{"formula": "tetragonal Ta4N5(130)", "sg": "No. 87", "xc": "r2SCAN+rVV10", "surface energy γ [J/m2]": 1.89}
{"formula": "rhombohedral CaMg6Hf(BO3)6", "sg": "No. 148", "case": "native oxygen interstitial (O(i))", "xc": "r2SCAN meta-GGA", "E_bind (single O interstitial) [eV]": -0.75, "partial atomic volume of a single added O atom [Å3]": -6.0, "change in total cell magnetisation on addition of one oxygen atom [Bohr magnetons]": 0.00}
{"formula": "rhombohedral RbPrO2", "sg": "No. 166", "xc": "r2SCAN meta-GGA", "ρ_calc [g/cm^3]": 5.55, "energy relative to competing phases [meV/atom]": -105}
{"formula": "orthorhombic La3Co", "sg": "No. 62", "xc": "DFT (PBEsol)", "theoretical bandgap energy [eV]": 0.00, "observed": "band gap = 0 eV (a metal, no gap)"}
{"formula": "calcite-type titanium borate", "xc": "r2SCAN+rVV10", "bulk modulus [GPa]": 197}
{"formula": "cubic AcAs", "sg": "No. 225", "xc": "HSE06 hybrid DFT", "theoretical smallest valence-to-conduction band separation at the same k-point [eV]": 0.72, "theoretical band-gap energy (incl. SOC) [eV]": 0.27, "ρ_calc [g/cm^3]": 7.55}
{"formula": "rhombohedral AuNbF6", "sg": "No. 148", "xc": "r2SCAN meta-GGA", "mean atomic volume [Å3/atom]": 16.2}
{"formula": "MgZnSeS", "sg": "P3m1", "case": "Sb on S's site", "xc": "r2SCAN, against HSE06's band edges", "donor ionisation energy (EC − ED) [eV]": 2.38, "acceptor ionization energy [eV]": 1.50, "deepest defect energy level (above the VBM or below the CBM, whichever is closer) [eV]": 1.50}
{"formula": "cubic KNa2Sb", "sg": "No. 225", "xc": "r2SCAN meta-GGA", "modulus of rigidity (G) [GPa]": 15, "Young modulus [GPa]": 37}
{"formula": "tetragonal Hf4NbN5(100)", "sg": "No. 87", "xc": "DFT (PBEsol)", "work function Φ [eV]": 2.68}
{"formula": "Zn11SnMo12O48", "sg": "C2", "xc": "r2SCANh", "largest atom-resolved magnetic moment [Bohr magnetons]": 0.41, "μ0M [T]": 0.00, "E(lowest non-FM order) − E(FM) [meV per magnetic atom]": -2}
{"formula": "monoclinic Ca7NbSi4O17F", "sg": "No. 7", "xc": "r2SCAN meta-GGA", "E_form [eV/atom]": -3.34}
{"formula": "tetragonal Li2SrSnTe4", "sg": "No. 121", "xc": "the study of doping limits (r2SCAN, against HSE06's band edges)", "n-type doping limit below the conduction band minimum [eV]": 0.143, "p-type pinning level E_pin − E_VBM [eV]": -0.02}
{"formula": "orthorhombic La3PtSi3", "sg": "No. 44", "xc": "r2SCAN+rVV10", "bulk modulus [GPa]": 82}
{"formula": "La3InO6", "sg": "R-3", "xc": "r2SCAN meta-GGA", "mean atomic volume [Å3/atom]": 16.9}
{"formula": "tetragonal TiSb2 (titanium diantimonide)", "sg": "No. 140", "case": "(101) facet", "xc": "r2SCAN+rVV10", "work function Φ [eV]": 4.37}
{"formula": "orthorhombic ScNiSi3", "sg": "No. 65", "xc": "r2SCAN+rVV10", "net magnetic moment μ [Bohr magnetons per atom]": 0.00}
{"formula": "monoclinic Ti10O13", "sg": "No. 12", "xc": "DFT (PBEsol)", "net magnetic moment μ [Bohr magnetons per atom]": 0.00}
{"formula": "Fe5Zn3", "sg": "Cmmm", "xc": "r2SCAN meta-GGA", "E_form [eV/atom]": 0.00}
{"formula": "cubic ordered Ga0.875Al0.125As", "sg": "No. 216", "case": "lead substitutional on arsenic (PbAs)", "xc": "r2SCAN, against HSE06's band edges", "acceptor ionization energy [eV]": 0.43, "deepest defect energy level (above the VBM or below the CBM, whichever is closer) [eV]": 0.43}
{"formula": "β1-Cu3Al(110)", "sg": "No. 225", "xc": "the study of adsorption in HSE06+D4 (starting from r2SCAN's structures)", "hydrogen adsorption energy E_ads at the HSE06-D4 level [eV]": -0.22}
{"formula": "tetragonal Ba2SrB18", "sg": "No. 123", "case": "native boron interstitial (B(i))", "xc": "r2SCAN meta-GGA", "E_bind (single B interstitial) [eV]": -3.53, "partial atomic volume of a single added B atom [Å3]": 5.2, "change in total cell magnetisation on addition of one boron atom [Bohr magnetons]": 0.00}
{"formula": "Fe4Ni3", "sg": "P-1", "case": "(221) surface", "xc": "RPBE", "RPBE ΔE_ads(*O) [eV]": -0.606}
{"formula": "CsAu3Si2", "sg": "P6/mmm", "xc": "r2SCAN meta-GGA", "modulus of rigidity (G) [GPa]": 12, "Young modulus [GPa]": 34}
{"formula": "rhombohedral BiScTe3", "sg": "No. 160", "xc": "HSE06 hybrid DFT", "theoretical smallest valence-to-conduction band separation at the same k-point [eV]": 1.56, "theoretical band-gap energy (incl. SOC) [eV]": 0.15}
{"formula": "bromellite (beryllium oxide)", "xc": "HSEsol", "theoretical bandgap energy [eV]": 9.68, "observed": "band gap = 10.6 eV (wurtzite)"}
{"formula": "triclinic Mn3Fe9Co(011)", "sg": "No. 1", "xc": "r2SCAN meta-GGA", "surface energy γ [J/m2]": 2.48}
{"formula": "Sm3ErO6", "sg": "R-3", "xc": "r2SCAN meta-GGA", "bulk modulus [GPa]": 146}
{"formula": "cubic ordered GaSb0.125As0.875", "sg": "No. 216", "case": "copper interstitial (Cu(i))", "xc": "a hydrogen-like model (on r2SCAN's band mass)", "remark": "a hydrogen-like estimate", "donor ionisation energy (EC − ED) [eV]": 0.01, "deepest defect energy level (above the VBM or below the CBM, whichever is closer) [eV]": 0.01}
{"formula": "orthorhombic CoNiSi", "sg": "No. 62", "xc": "r2SCAN meta-GGA", "average formation energy E_f for a vacancy set [eV]": 1.21}
{"formula": "tetragonal Ta2VO6", "sg": "No. 136", "xc": "r2SCAN meta-GGA", "E_form [eV/atom]": -2.97}
{"formula": "orthorhombic BiSb3S6", "sg": "No. 26", "xc": "r2SCAN+rVV10", "net magnetic moment μ [Bohr magnetons per atom]": 0.00}